Simulation summary

Q: What does HSE06@PBE give for trigonal In3Ga4AlSe8 in P3m1?
A: The computed band gap is 1.3 eV.

Q: What does DFT-LDA give for monoclinic SiCl3 in C2/m (remark: without LO-TO splitting)?
A: The highest zone-center phonon frequency is 619 cm-1.

Q: What does GGA-PBE give for tetragonal Fe2Co2N in P4/mmm?
A: The net magnetic moment is 1.6 μB/atom.

Q: What does PET-OMat-S (machine-learned potential) give for In4AlN3As2 in R3m?
A: The volume is 19 Å³/atom.

Task: estimate the GGA-PBEsol result for tetragonal HfFeCo3Ni3 in P4mm (remark: doubtful: it includes the strain energy of another functional's geometry).
Answer: formation energy -0.2 eV/atom

Q: What does GGA-PBEsol give for WTaCN in Pm (+3% biaxial strain in the (001) plane)?
A: The volume is 11 Å³/atom.

Q: What does GGA-PBEsol give for cubic YTiFe4 in F-43m (same cell size and shape as YHfFe4) (remark: doubtful)?
A: The computed band gap is 0.0 eV.

When NbGe2 (hexagonal, P6222) is measured, the formation enthalpy is -87.1 kJ/mol (298 K, derived from disproportionation temperature and thermodynamic data).
Q: What does GGA-PBE give for tetragonal niobium digermanide in I4/mmm (relaxed from Immm)?
A: The formation energy is -0.3 eV/atom.

Q: What does GGA-PBE give for orthorhombic Al2GaAs3 in Imm2?
A: The hole mass (harmonic mean over directions) is 0.171 m_e.

Q: What does GGA-PBEsol give for SnGe2O6 in C2?
A: The volume is 15 Å³/atom.

Task: estimate the PET-OMat-S+D3(BJ) (machine-learned potential) result for CuPt-ordered Ga2PAs in R3m.
Answer: shear modulus (Hill average) 44.00 GPa, Young's modulus (Hill average) 110.3 GPa, elastic constant C11 141.6 GPa, elastic constant C12 46.00 GPa, elastic constant C13 36.27 GPa and elastic constant C33 151.2 GPa

Q: What does DFT-LDA give for hcp Y in P63/mmc (-1.5% uniaxial strain along [11-20])?
A: The density of states within about 0.2 eV of the Fermi level is 1.904 states/eV per atom, the mean Fermi velocity is 2.588 10⁵ m/s, the energy relative to the unstrained cell is 1.336 meV/atom and the uniaxial stress, positive in tension is -0.988 GPa.

Task: estimate the MACE-MPA-0 (machine-learned potential) result for trigonal magnesium tin nitride in P3m1 (+1.6% biaxial strain parallel to (11-20)).
Answer: volume 15 Å³/atom

Task: estimate the PET-MAD-S 1.6 (machine-learned potential) result for hexagonal Ge3As4 in P63/m.
Answer: lowest optical phonon at the zone centre (negative if imaginary) -74.49 cm⁻¹

Task: estimate the GGA-PBEsol result for rhombohedral NaLiNb2O6 in R3 (+1.2% biaxial strain parallel to (0001)).
Answer: strain normal to the (0001) plane -0.683 %

Task: estimate the PET-OMat-S (machine-learned potential) result for monoclinic WMo3 in C2/m (-1% biaxial strain parallel to (010)).
Answer: energy relative to the unstrained cell 4.447 meV/atom and mean in-plane stress, positive in tension -4.569 GPa

Measurements on Cs2PtCl6 (Fm-3m) find a refractive index of 1.757 (on a powder).
Q: What does GGA-PBEsol give for vacancy-ordered double perovskite cesium hexachloroplatinate (under uniaxial strain of -0.5% in the [111] direction)?
A: The lowest optical phonon at the zone centre (negative if imaginary) is 49.23 cm⁻¹, the mean electronic relative permittivity is 3.253 and the long-wavelength refractive index (mean over directions) is 1.804.

Task: estimate the MACE-MPA-0 (machine-learned potential) result for monoclinic Pt2CoPdGe2Si2 in Pm.
Answer: lowest optical phonon at the zone centre (negative if imaginary) 58.68 cm⁻¹

Q: What does SevenNet-l3i5 (machine-learned potential) give for rhombohedral IrCo3GeSi3 in R3 (at 10 gigapascals)?
A: The volume is 11 Å³/atom.

Task: estimate the PET-OMat-S (machine-learned potential) result for rhombohedral SiSn in R-3m (-1% biaxial strain parallel to (11-20)).
Answer: volume 27 Å³/atom

Task: estimate the HSE06@PBE result for hexagonal SiGe in P63mc.
Answer: computed smallest direct gap 1.381 eV

Q: What does SevenNet-0 (machine-learned potential) give for tetragonal LiFeSb in P4/nmm (remark: without LO-TO splitting)?
A: The highest zone-center phonon frequency is 412 cm-1.

Task: estimate the Stillinger-Weber (force field) result for trigonal CdZn3S4 in P3m1.
Answer: shear modulus (Hill average) 31.37 GPa, Young's modulus (Hill average) 83.35 GPa, elastic constant C11 128.4 GPa, elastic constant C12 57.03 GPa, elastic constant C13 57.04 GPa and elastic constant C33 128.9 GPa

Task: estimate the GGA-PBE result for PbTi2NbO6 in R32.
Answer: density 6.810 g/cm³, mean distance to the nearest neighbour 2.006 Å, lattice constant a 5.715 Å, lattice constant c 12.72 Å and mean distance from the Nb site to its 3 nearest neighbours 1.992 Å